{"compound": "L12 AlFe3", "space_group": "#221", "method": "MEAM (force field)", "mean atomic volume [A^3/atom]": 12.3}
{"compound": "NiSi", "space_group": "Pmmn", "method": "PET-OMAD-S (machine-learned potential)", "mean atomic volume [A^3/atom]": 11.3, "lab value": "NiSi (Pnma): volume 12.09 Å³/atom (diffraction)"}
{"compound": "Si2CGe", "space_group": "#156", "method": "DFT-PBE", "mean atomic volume [A^3/atom]": 15.6}
{"compound": "PdPt3Se4S4", "space_group": "#2", "method": "DFT-PBEsol", "mean atomic volume [A^3/atom]": 21.1}
{"compound": "rock-salt PbSe", "space_group": "Fm-3m", "method": "SCAN", "mean atomic volume [A^3/atom]": 29.1, "lab value": "volume 28.67 Å³/atom (298 K, diffraction)"}
{"compound": "ZrTi7N4", "space_group": "#38", "method": "PET-OMAD-S (machine-learned potential)", "mean atomic volume [A^3/atom]": 12.5}
{"compound": "chalcopyrite cadmium silicon diarsenide", "space_group": "#122", "method": "DFT-PBEsol", "mean atomic volume [A^3/atom]": 23.7}
{"compound": "HfZrTiN3", "space_group": "#42", "method": "RPBE", "mean atomic volume [A^3/atom]": 11.5}
{"compound": "alpha-quartz silicon(IV) oxide", "method": "MACE-MPA-0 (machine-learned potential)", "mean atomic volume [A^3/atom]": 13.4, "lab value": "volume 12.56 Å³/atom (diffraction)"}
{"compound": "CsRbMg2Br3I3", "space_group": "#187", "method": "RPBE", "mean atomic volume [A^3/atom]": 43.6}
{"compound": "Zr3Si2", "space_group": "P4/mbm", "method": "DFT-PBE", "mean atomic volume [A^3/atom]": 18.7}
{"compound": "3R-MoS2", "space_group": "R3m", "method": "PBE+rVV10L", "mean atomic volume [A^3/atom]": 18.2, "lab value": "volume 17.68 Å³/atom (diffraction)"}
{"compound": "GaAl4P3As2", "space_group": "#160", "method": "PET-OMAD-S (machine-learned potential)", "mean atomic volume [A^3/atom]": 21.4}
{"compound": "Al3Ag", "space_group": "#221", "method": "EAM (force field)", "mean atomic volume [A^3/atom]": 16.7}
{"compound": "BaSrTi2O6", "space_group": "P4/mmm", "method": "MACE-MPA-0+D3(BJ) (machine-learned potential)", "mean atomic volume [A^3/atom]": 12.4}
{"compound": "Pb4SeS3", "space_group": "Pm-3m", "method": "MACE-MPA-0 (machine-learned potential)", "mean atomic volume [A^3/atom]": 28.1}